Calculated properties

With GGA-PBE, we obtain for Ca3NbO4 (calcium niobium oxide) (Pm-3m) a calculated band gap Eg of 0.00 eV.
Calculations on the (001) surface of HfZr2N3 (Immm) (19.3 Å film) with vdW-DF-cx yield a calculated band gap Eg of 0.00 eV.
Calculations on a (0 1 0) slab of ordered Cd0.75Zn0.25S0.5Se0.5 (Cm) (slab thickness = 10.4 Å) with HSE06@PBE yield a calculated band gap Eg of 2.27 eV.
With r2SCAN meta-GGA, we obtain for tetragonal SrTiO3 a calculated band gap Eg of 2.31 eV. In the lab, SrTiO3 (I4/mcm) shows a band gap of 3.22 eV (perovskite, single crystal, 8 K, photoluminescence).
With GGA-PBEsol, we obtain for a (0 1 0) slab of Hf2ZrCN2 (Imm2) (slab thickness = 9.1 Å) a calculated band gap Eg of 0.00 eV.
With HSE06@PBE, we obtain for a (0 1 0) slab of SiO2 (Cc) (slab thickness = 8.7 Å) a calculated band gap Eg of 3.73 eV. When bulk SiO2 (amorphous, fused silica) is measured, the band gap is 8.9 eV.
Calculations on a (1 1 0) slab of CoAl7 intermetallic (P2/m) (slab thickness = 7.2 Å) with DFT-LDA yield a calculated band gap Eg of 0.00 eV.
With r²SCAN+D3(BJ), we obtain for the (110) surface of NaH (Fm-3m) (6.8 Å film) a calculated band gap Eg of 3.45 eV.
With HSE06 hybrid DFT, we obtain for a sheet of Bi6Te6SeS2 a calculated band gap Eg of 1.49 eV.
Calculations on ordered Sr0.5Ca0.5MgO4 (P-1) with PBE0@PBE yield a calculated band gap Eg of 6.09 eV.
Calculations on a sheet of BN (Fmm2) (5-layer slab) with HSE06@PBE yield a calculated band gap Eg of 5.66 eV. Experimentally, BN (hexagonal, P63/mmc) has a band gap of 5.9 eV (monolayer, 298 K, approximate value).
With r2SCAN meta-GGA, we obtain for YSc2N3 (yttrium scandium nitride) (Cmcm) a calculated band gap Eg of 0.91 eV.
With PBE+U+D3(BJ), we obtain for zinc blende ZnTe a calculated band gap Eg of 1.35 eV. In experiments on ZnTe (F-43m), the band gap is 2.26 eV.
With HSE03, we obtain for a sheet of ordered AlSe0.5S0.5 (R3m) (1L) a calculated band gap Eg of 2.66 eV.
With r²SCAN+D3(BJ)-ATM, we obtain for a (1 0 0) slab of ordered SrZr0.5Ti0.5O3 (I4/m) (slab thickness = 8.3 Å) a calculated band gap Eg of 3.38 eV.
With HSE06@PBE, we obtain for a (0 0 1) slab of ordered Ge0.4Si0.6 (C2/m) (film thickness: 10.6 Å, termination: H) a calculated band gap Eg of 1.92 eV.